With r²SCAN, we obtain for Be4NaP3 in Cmcm a crystallographic density Dx of 2.28 g cm⁻³, a formation energy ΔEcp relative to the most competing phases of -21 meV atom⁻¹ and a cohesion energy of 3.75 eV atom⁻¹.
With r²SCAN+U ΔSCF, scaled to measurement, we obtain for Al3BaLiN4 in P-1 an estimated energy of the first Ce³⁺ 4f–5d absorption band of 2.33 eV.
With r²SCAN+rVV10, we obtain for In3KCl4 in R3m a volume per atom of 27.4 Å^3/atom.
With r²SCAN, we obtain for Si (silicon) in C2/m a crystallographic density Dx of 2.29 g cm⁻³ and a cohesion energy of 4.56 eV atom⁻¹. Experimentally, Si (cubic, Fd-3m) has a density of 2.33 g/cm³ (298 K). Experimentally, Si (phase not stated) has a cohesive energy of 108 kcal/mol (heat of atomisation).
With r²SCAN, we obtain for Ta10BaC9 in P4/mmm a volume per atom of 14.6 Å^3/atom.
Calculations on V8TaSn2GdO28 in P-1 with r²SCANh (remark: the magnetic order is undecided) yield a magnetic moment of 0.17 Bohr magnetons per atom.
With r²SCAN, we obtain for AlGaAuNiTh in P4/nmm a crystallographic density Dx of 10.55 g cm⁻³, a formation energy ΔEcp relative to the most competing phases of 72 meV atom⁻¹, a cohesion energy of 4.76 eV atom⁻¹ and an electronic DOS g(EF) of 0.60 per eV per atom.
With r²SCAN, we obtain for WHf15O32 in P1 a formation enthalpy of -3.67 eV atom⁻¹.
With r²SCAN0, we obtain for TaZr3Ca23RbO32 in Fmm2 a magnetic moment of 0.00 Bohr magnetons per atom.
With HSE06, we obtain for Mg15CaGe16AsN31 in P1 a calculated band-gap energy of 3.16 eV.
With r²SCAN, we obtain for the (10-12) surface of LaZr2N3 in P-3m1 an E_vac − EF of 1.83 eV.
Calculations on RuCo47Si23B in Pm with r²SCAN yield a crystallographic density Dx of 7.78 g cm⁻³, a formation energy ΔEcp relative to the most competing phases of 26 meV atom⁻¹, a cohesion energy of 5.04 eV atom⁻¹ and an electronic DOS g(EF) of 0.48 per eV per atom.
Calculations on V_Co^0 in Al32Co15Zr12 in R-3m (Co-rich) with r²SCAN yield a formation energy of 0.26 eV.
With r²SCAN, we obtain for SnOs4Ti2Ge(113) surface in P4/mmm an E_vac − EF of 4.29 eV.
With HSE06, we obtain for AlGa3N4 in Pmn21 a calculated minimum vertical gap between the valence and conduction bands of 3.54 eV, a crystallographic density Dx of 4.77 g cm⁻³ and a formation energy ΔEcp relative to the most competing phases of 147 meV atom⁻¹. As measured, AlGa3N4 (alloy, P63mc) has a band gap of 3.95 eV (film, 106 nm, 300 K, spectroscopic ellipsometry).
Calculations on Cs2CaMgF6 in Pm-3m with r²SCAN+rVV10 yield a formation enthalpy of -3.67 eV atom⁻¹.